First-principles data

## ordered Hf<sub>0.75</sub>Zr<sub>0.25</sub>Se<sub>2</sub>, 2D sheet, under an in-plane biaxial strain of +1.5%
r2SCAN results
electron affinity: 4.97 eV

## rock-salt BrNa, -3.6% (001) biaxial strain, out-of-plane dimension fixed
AM05 results
static dielectric constant: 6.2
lab value: unstrained BrNa (Fm-3m): static permittivity 5.99 (bulk)

## Hg4SSeTe2 (Pm)
B3PW91 results
remark: doubtful: the k-mesh, or the interpolation on it, may be too coarse
theoretical band gap: 0.53 eV

## Cd<sub>7</sub>Si (P4/mmm)
PBE results
density of states within about 0.2 eV of the Fermi level: 0.350 states/eV per atom

## ordered PbSe<sub>0.5</sub>Te<sub>0.5</sub> (P-4m2)
PBE results
theoretical smallest direct gap: 0.845 eV
lab value: PbSe0.5Te0.5 (alloy, Fm-3m): band gap 0.3 eV (300 K, optical gap)

## BaSn2 (P-3m1)
PBEsol results
bulk modulus: 37 GPa

## ordered Ba<sub>0.5</sub>Sr<sub>0.5</sub>HfO<sub>3</sub> (P4/mmm)
PBE results
theoretical smallest direct gap: 4.071 eV

## AuCo (R-3m)
PET-OMat-S (machine-learned potential) results
volume: 14.8 Å³ per atom